ZnTlGaO4 in R3m, neutral Tl vacancy, 28-atom cell; RPBE; total spin magnetic moment of the cell: 3 μ_B; largest atomic spin magnetic moment: 0.688 μ_B
tetragonal barium strontium titanium oxide BaSrTi2O6 in P4mm, neutral titanium vacancy defect (site 1 of 2), 30-atom host supercell, chemical potentials taken from the elemental phases; PBEsol; E_form: 15.0 eV
Mg4ZnO5 in C2/m, Li substituting for Mg (site 1 of 2), 12.5% Li; PBE+D3(BJ) (remark: doubtful: the moment doesn't fit the electron count, so bands are partly filled on this k-mesh); total spin magnetic moment of the cell: 0.900 μ_B; largest atomic spin magnetic moment: 0.155 μ_B
rhombohedral Sb2Te3; MACE-MPA-0+D3(BJ) (machine-learned potential); V/N: 32 Å3/atom [observed: volume 31.97 Å³/atom (302 K, diffraction)]
rhombohedral InAlPAs (11-20) in R3m, d_slab = 8.1 Å; PBE+rVV10L; E_vac − E_CBM: 4.1 eV
B2 IrAl in Pm-3m, (110) surface, 8.5 Å film; PBEsol; surface energy per unit area: 2.2 J/m^2
orthorhombic SiO2 (1 1 0) in C2221, d_slab = 12.9 Å; MACE-MPA-0+D3(BJ) (machine-learned potential); surface energy per unit area: 1.8 J/m^2 [observed: SiO2 (amorphous): mean surface energy 0.26 J/m² (296 K, total surface energy (enthalpy), heat of solution)]
trigonal NbWS3Te in P3m1, chlorine incorporated on the sulfur sublattice (site 2 of 3), 1/12 substitution; PBE+D3(BJ); lattice parameter along the a axis: 3.281 Å; cell parameter along the c axis: 12.59 Å; average nearest-neighbor distance at the 3-coordinate dopant site: 2.551 Å; atomic volume change ΔΩ/Ω0: 2.171 %
Ge2Si3 in C2/m, (001) surface, 10.6 Å film, hydrogen-capped; RPBE; computed E_gap: 1.3 eV
trigonal PdNi2 intermetallic in P-3m1; PET-OMat-S (machine-learned potential) (remark: without LO-TO splitting); highest-frequency Γ mode without LO–TO splitting: 265 cm⁻¹
orthorhombic TiAl intermetallic in Amm2; PBE; V/N: 16 Å3/atom
InGaAs2 in P3m1, Pb substituting for Ga, 1 in 9; PBEsol; lattice parameter along the a axis: 4.186 Å; cell parameter along the c axis: 6.860 Å; average nearest-neighbor distance at the 4-coordinate dopant site: 2.767 Å; atomic volume change ΔΩ/Ω0: 2.300 %
trigonal Sn4Ge8SeS3Te8 in P3m1; PBE; ΔEf: -0.2 eV per atom
MnBi2Se2Te2 in R3m, sheet, 1 layer; PBE+D3(BJ); energy of cleavage: 0.4 J/m^2
manganese phosphide MnP, (001) slab, thickness ~9 Å, B replacing the outermost P atoms; PBE; work function Φ: 4.6 eV
Ba2CaWO6 in I4/m, neutral O vacancy (6-fold site), 30-atom cell, from the pure elements; r2SCAN (remark: doubtful: it includes the strain energy of another functional's geometry); E_form: 6.4 eV
trigonal ordered Cd0.5Mg0.5Te in P3m1, indium incorporated on the cadmium sublattice, x_In = 25%; PBE; lattice parameter along the a axis: 4.680 Å; cell parameter along the c axis: 7.636 Å; average nearest-neighbor distance at the 4-coordinate dopant site: 2.989 Å; atomic volume change ΔΩ/Ω0: 2.368 %
w-BN, carbon incorporated on the nitrogen sublattice, x_C = 6.25%; WC; computed largest gap near EF: 4.508 eV; computed E_LUMO − E_HOMO: 0.000 eV [observed: undoped BN (hexagonal, P63/mmc): band gap 6.4 eV (approximate)]
monoclinic Hf3SSe3Te2 in Cm; r2SCAN+D3(BJ); lattice parameter along the a axis: 14.47 Å; cell parameter along the b axis: 3.800 Å; cell parameter along the c axis: 9.128 Å; volumetric mass density: 7.329 g cm⁻³; average nearest-neighbor distance ⟨dNN⟩: 2.664 Å; lattice angle β of the conventional cell: 106.9 °
trigonal barium calcium antimonide BaCa2Sb2 (11-20) in P-3m1, d_slab = 10.2 Å; PBEsol; E_vac − E_CBM: 1.9 eV
KO3Cl phase II (11-20) in R3m, d_slab = 8.6 Å; r2SCAN+D3(BJ); E_vac − E_CBM: 0.9 eV
rhombohedral MoSeTe in R3m; PBE+D3(BJ); bulk modulus B: 55 GPa
Bi2Te3-type In2Te3; PBE+D3(BJ); V/N: 30 Å3/atom [observed: In2Te3 (F-43m): volume 35.18 Å³/atom (diffraction)]
tetragonal Si8Ge3C5 in I-4m2; MACE-MPA-0 (machine-learned potential); bulk modulus B: 133 GPa
6R-CaSi2 in R-3m, Sr substituting for Ca, 1 in 8; SCAN (remark: doubtful: it includes the strain energy of another functional's geometry); substitution energy E_sub: 0.1 eV
orthorhombic perovskite CaTiO3; PBEsol; lattice parameter along the a axis: 5.442 Å; cell parameter along the b axis: 7.602 Å; cell parameter along the c axis: 5.344 Å; volumetric mass density: 4.084 g cm⁻³; average nearest-neighbor distance ⟨dNN⟩: 2.027 Å; shortest interatomic contact: 1.949 Å [observed: a = 3.82 Å (perovskite, pseudocubic cell, approximate, on the paper's own axes), density 4.01 g/cm³ (perovskite, from specific gravity)]
orthorhombic ordered W0.5Mo0.5O3 in Pmn21; HSE06@PBE; computed lowest direct bandgap: 3.903 eV
TiMoN2 in P-3m1; PBE; V/N: 10 Å3/atom
rhombohedral InAlCTe (11-20) in R3m, d_slab = 5.8 Å; PBE (remark: doubtful: it includes the strain energy of another functional's geometry); surface energy per unit area: 0.7 J/m^2
MgZr3 in Pm-3m, (111) surface, 5.1 Å film; PBE; computed E_gap: 0.0 eV
rock-salt MgS in Fm-3m, neutral O interstitial, 32-atom cell; PBE+D3; computed largest gap near EF: 2.738 eV; computed E_LUMO − E_HOMO: 2.738 eV
hexagonal tantalum molybdenum selenide TaMoSe4 in P-6m2; r2SCAN+rVV10; density of states N(E) averaged over approximately EF ± 0.4 eV: 0.346 states/eV per atom